Computed values

LAK predicts that RhPS in P213 has a calculated electronic band gap of 1.89 eV. HSE06 gives orthorhombic MgPb2SSe2 in Imm2, orthorhombic ([100] axis strained uniaxially by +1.5%) a calculated electronic band gap of 1.12 eV. r2SCAN gives tetragonal La2AsS in P4/mmm, tetragonal a bulk elastic modulus of 77 GPa. DD-r2SCANH predicts that rhombohedral IrCsTe2 in R-3m, rhombohedral ([0001] axis strained uniaxially by +1.5%) has a calculated electronic band gap of 1.60 eV. HSE06 predicts that tetragonal Ru2MoHf3 in P4/mmm, tetragonal has a formation energy per atom of -0.63 eV/atom. r2SCAN gives tetragonal ZnPd3Li2 in P4/mmm, tetragonal a density of electronic states g(E) within roughly 0.2 eV on either side of the Fermi level of 0.185 states/eV per atom. HSE06 predicts that SnCdSeTe in Pmn21 (on the lattice of SnGeSeTe) has a calculated minimum vertical band gap of 1.162 eV. PET-OMAD-S (machine-learned potential) gives ZrPtZn2 in F-43m a formation energy per atom of -0.61 eV/atom. PBEsol gives TiTa2W in P4/mmm (on the lattice of TiTa2Cr) a lowest zone-center optical phonon frequency (negative if imaginary) of 96.72 1/cm. N12-SX gives zinc-blende ZnSe in F-43m (at 2 GPa) (remark: without LO-TO splitting) a highest-frequency Γ mode without LO–TO splitting of 220 1/cm. When ZnSe (zincblende, F-43m) at ambient pressure is measured, the highest zone-centre phonon is 207 cm⁻¹ (Raman scattering). r2SCAN gives tetragonal AuBa2Sb in P4/mmm, tetragonal a ρ of 6.960 g/cm3, a mean distance to the closest neighbouring atom of 3.583 Å, an a of 5.801 Å, a c lattice constant of 4.206 Å and a shortest interatomic distance involving Au of 3.583 Å. BLYP predicts that rhombohedral GaAg2Sr in R-3m, rhombohedral has a density of electronic states g(E) within roughly 0.2 eV on either side of the Fermi level of 0.517 states/eV per atom and a mean Fermi speed of 6.525 10⁵ m/s. HSE06 gives tetragonal Cd2ZrY in P4/mmm, tetragonal a calculated electronic band gap of 0.00 eV. PBEsol gives monoclinic ZrIn2F6 in C2/m, monoclinic ([100] axis strained uniaxially by +1%) a strain energy of 0.151 meV atom⁻¹ and a uniaxial normal stress (compression negative) of 0.237 GPa. vdW-DF2 gives cubic indium vanadate in F-43m, cubic an atomic volume of 28.5 Å^3/atom. In the lab, InVO4 (Cmcm) shows a volume of 13.53 Å³/atom (diffraction). PBEsol gives BaHfIrAl in F-43m a formation energy per atom of 0.07 eV/atom.